Computed values

[r²SCAN] Hg2SSe (R-3m): density of states within about 0.2 eV of the Fermi level = 0.412 states/eV per atom, mean Fermi velocity = 4.683 10⁵ m/s
[PW91] ZnO, uniaxial strain ε = -2% along [1-100]: mean electron effective mass = 0.16 m_e; vs measured: unstrained ZnO (P63mc): electron mass 0.28 m_e (density-of-states)
[EAM (force field)] orthorhombic WMo (Cmm2, #35): volume = 15.8 Å³/atom
[TPSS] Ti (Fm-3m): volume = 16.9 Å³/atom; vs measured: Ti (P63/mmc): volume 17.66 Å³/atom (diffraction)
[PBEsol] hexagonal Sn2InNi (P-6m2, #187): volume = 22.0 Å³/atom
[PET-OMAD-S (machine-learned potential)] In3GaTe4 (I422): volume = 29.4 Å³/atom
[revTPSS] Ag2CoAl (P3m1) (remark: doubtful): largest spin moment on one atom = 1.294 μB
[LDA] tetragonal CaO2 (I4/mmm, #139) (remark: doubtful): hole mass (harmonic mean over directions) = 1.875 m_e
[LAK] hexagonal RhFeGe (P-62m, #189): net magnetic moment = 1.02 μB/atom
[PBEsol] rhombohedral Ga2NP (R-3m, #166): density of states within about 0.2 eV of the Fermi level = 0.273 states/eV per atom, mean Fermi velocity = 8.839 10⁵ m/s
[MACE-MPA-0 (machine-learned potential)] rhombohedral AlGa3As2Sb2 (R3m, #160), ε_biax = +2.25% in the (0001) plane, all other strains zero: energy relative to the unstrained cell = 10.10 meV/atom, mean in-plane stress, positive in tension = 2.545 GPa
[GW (G0W0 from PBE)] wurtzite ZnSe (P63mc): calculated band gap = 2.42 eV; vs measured: band gap 2.8 eV (wurtzite)
[r²SCAN] TiOCl, sheet, on the lattice of VOCl: density of states within about 0.2 eV of the Fermi level = 0.739 states/eV per atom
[GFN1-xTB (tight binding)] 2H-SiC (P63mc), -1% biaxial strain in the (11-20) plane (remark: without LO-TO splitting): highest zone-center phonon frequency = 736 cm-1; vs measured: unstrained SiC (3-layer polytype, F-43m): highest zone-centre phonon 795 cm⁻¹ (Raman)
[PET-MAD-S 1.6 (machine-learned potential)] rhombohedral MoSiC2 (R3m, #160), -1.2% biaxial strain parallel to (10-10): energy relative to the unstrained cell = 5.064 meV/atom, mean in-plane stress, positive in tension = -5.672 GPa
[LAK] Hf3W3Ga2 (R32), +1% biaxial strain in the (0001) plane: calculated band gap = 0.00 eV
[r²SCAN] W5Ge4Si6 (Cm), +2% biaxial strain in the (001) plane: density of states within about 0.4 eV of the Fermi level = 0.147 states/eV per atom
[r²SCAN] monoclinic CaC2-II: shortest distance from Ca to another atom = 2.571 Å
[MACE-MPA-0 (machine-learned potential)] rhombohedral VNb2Ti2N5 (R3m, #160), +1% biaxial strain parallel to (0001): volume = 10.0 Å³/atom
[PET-OMAD-S (machine-learned potential)] Cu6AlGe (Pmm2) (remark: without LO-TO splitting): highest zone-center phonon frequency = 299 cm-1
[MEAM (force field)] CrFe2CoNi8 (P4/mmm): bulk modulus = 187 GPa
[PBE+D3(BJ)] trigonal TaPF (P3m1, #156): lattice constant a = 3.233 Å, density = 7.847 g/cm³, mean distance to the nearest neighbour = 2.323 Å
[LDA] tetragonal Ge3C (P-4m2, #115): lowest optical phonon at the zone centre (negative if imaginary) = 98.63 cm⁻¹
[PBE] trigonal Mn2NCl (P3m1, #156), spin-unpolarized: volume = 12.2 Å³/atom
[LAK] InGaSiO4 (C2/m) (remark: doubtful: it includes the strain energy of another functional's geometry): formation energy = -1.98 eV/atom
[rigid-ion Morse (force field)] cubic perovskite TiBaO3, +1% biaxial strain parallel to (001): energy relative to the unstrained cell = 1.610 meV/atom, mean in-plane stress, positive in tension = 1.985 GPa
[PBEsol] tetragonal Pd6FeMn (P4/mmm, #123): volume = 14.2 Å³/atom
[PBE+D3(BJ)] delta-GaSe, ε_biax = +4.5% in the (0001) plane, all other strains zero: energy relative to the unstrained cell = 31.49 meV/atom, mean in-plane stress, positive in tension = 4.292 GPa
[HSEsol] aktashite (Hg3Cu6As4S12), uniaxial strain ε = -2% along [0001]: calculated band gap = 1.31 eV
[HSE06] AgInS2 (I-42d), on the lattice of AgInSe2: calculated band gap = 0.86 eV; vs measured: unstrained AgInS2 (chalcopyrite, I-42d): band gap 1.9 eV (direct, at unspecified low temperature, electroreflectance)
[PET-MAD-S 1.6 (machine-learned potential)] rhombohedral Ga5PAs2Sb2 (R3m, #160): formation energy = -0.33 eV/atom
[PBEsol] hexagonal AuAgCo2 (P-6m2, #187), uniaxial strain ε = +0.75% along [1-100]: mean transverse strain = -0.276 %